DFT results

Crystal & Space group & Case & Theory & Remark & Result & measured \\
\hline
NbAs & I41md & - & r2SCAN & - & c44 90.14 GPa; ν_H 0.267; aggregate compressional wave velocity V_P 6.140 km/s; polycrystalline transverse sound velocity 3.460 km/s; Debye temperature from elastic wave velocities 440.8 K & Debye temperature = 450 K (Weyl semimetal phase, single crystal, calorimetric, thermal relaxation calorimetry) \\
CuNi₂AuSn₂ & P-3m1, no. 164 & - & PBE & - & ρ 10.78 g/cm^3; average nearest-neighbor distance 2.639 Å; lattice parameter along the a axis 4.487 Å; c lattice constant 5.437 Å; avg. NN distance at the Ni site (11 neighbors) 2.799 Å & - \\
Sn₃MoS₂Se₆ & P3m1, no. 156 & - & rSCAN & doubtful: it includes the strain energy of another functional's geometry & ΔE_f -0.21 eV per atom & - \\
ordered Cd₀.₅Hg₀.₅Te & P3m1, no. 156 & ε_biax = +2% in the (0001) plane & LDA & without LO-TO splitting & maximum zone-center phonon frequency (no LO-TO splitting) 147 cm⁻¹ & - \\
GaAl₆P₇ & Cm, no. 8 & ε_biax = -1% in the (010) plane & PBE0 & - & calculated E_gap 2.83 eV & - \\
Ge₂Sb₂S₅ & Cm, no. 8 & - & PET-MAD-S 1.6 (machine-learned potential) & - & ΔE_f -0.22 eV per atom & - \\
wurtzite boron nitride & - & uniaxial ε_[11-20] = +3%, ε_⊥ = 0 & PBEsol & without LO-TO splitting & maximum zone-center phonon frequency (no LO-TO splitting) 1099 cm⁻¹ & unstrained BN (hexagonal, AA' stacking, P63/mmc): highest zone-centre phonon = 1367 cm⁻¹ (infrared spectroscopy) \\
C₇Si₅ & Cm, no. 8 & - & r2SCAN & - & ΔE_f 0.39 eV per atom & - \\
LiPd & P-6m2 & -1.5% biaxial strain in the (10-10) plane & PBEsol & - & cell volume per atom 13.2 A^3/atom & unstrained LiPd (P-6m2): volume = 13.76 Å³/atom (diffraction) \\
RbSbF₆ (rubidium hexafluoroantimonate) & R-3, no. 148 & ε_biax = +2.4% in the (10-10) plane, all other strains zero & PBE0@PBE & - & calculated minimum direct band gap 8.235 eV & - \\
TaMo₃N₂ & C2/m, no. 12 & - & PET-OMat-S (machine-learned potential) & - & bulk modulus 270 GPa & - \\
defect chalcopyrite cadmium aluminum selenide & - & ε_biax = +2.4% in the (001) plane, all other strains zero & PBEsol & without LO-TO splitting & maximum zone-center phonon frequency (no LO-TO splitting) 357 cm⁻¹ & - \\
O3-NaVO₂ & - & ε_biax = +1.5% in the (001) plane & SevenNet-l3i5+D3(BJ) (machine-learned potential) & not the ground state & lowest optical phonon frequency at Γ (imaginary shown as negative) 149.8 cm⁻¹ & - \\
Hf₃VCN₃ & Amm2, no. 38 & - & PBEsol & - & net magnetic moment μ 0.09 μB per atom & - \\
Sc₂GeSiO₇ & Cm, no. 8 & ε_biax = -1.6% in the (001) plane & rigid-ion Morse (force field) & - & cell volume per atom 11.9 A^3/atom & - \\
InGaAl₂O₆ & R3, no. 146 & ε_biax = +1.6% in the (0001) plane & PBE & - & lattice parameter along the a axis 5.150 Å; c lattice constant 13.36 Å; ρ 5.429 g/cm^3; average nearest-neighbor distance 1.944 Å; smallest first-neighbour distance of oxygen 1.905 Å; maximum first-shell bond length around oxygen 2.113 Å & - \\
HgTe & F-43m & - & MACE-MPA-0 (machine-learned potential) & - & Hill shear modulus 14.54 GPa; polycrystalline Young's modulus (Hill) 38.70 GPa; energy relative to the P3121 phase -148.5 meV/atom; ν_H 0.331; aggregate compressional wave velocity V_P 2.796 km/s; polycrystalline transverse sound velocity 1.406 km/s & shear modulus = 14.7 GPa, Young's modulus = 39.4 GPa (290 K, Hill average from single-crystal stiffnesses), Poisson's ratio = 0.344 (isotropic average of measured elastic constants), longitudinal speed of sound = 2.76 km/s (298 K) \\
rock-salt SrO & Fm-3m & - & revPBE+D3(BJ) & - & bulk modulus 88 GPa & bulk modulus = 89.26 GPa (rock salt, single crystal, 298 K, isothermal, ultrasonic pulse) \\
Y₂ScInN₄ & R3m, no. 160 & - & PET-OMat-S (machine-learned potential) & - & ΔE_f -1.29 eV per atom & - \\
Ge₅C₇ & P3m1, no. 156 & - & PW91 & - & ΔE_f 0.78 eV per atom & - \\
CdGeAs₂ (cadmium germanium arsenide) & Aem2, no. 39 & ε_biax = +0.8% in the (100) plane & HSE06 & - & calculated E_gap 0.00 eV & unstrained CdGeAs2 (I-42d): band gap = 0.57 eV \\
NbWMo₂S₈ & Pmm2, no. 25 & ε_biax = -3% in the (010) plane & r2SCAN & - & mean density of states in a window of roughly ±0.4 eV centred on E_F 0.225 states/eV per atom & - \\
PdPtSi₂ & P2₁/m, no. 11 & - & PBE & - & ΔE_f -0.61 eV per atom & - \\
Cu₂InAlSe₄ & P-3m1, no. 164 & +2.25% strain applied along the [11-20] axis & PET-MAD-S 1.6 (machine-learned potential) & - & strain energy 2.129 meV/atom; axial stress under uniaxial loading (tensile positive) 1.232 GPa & - \\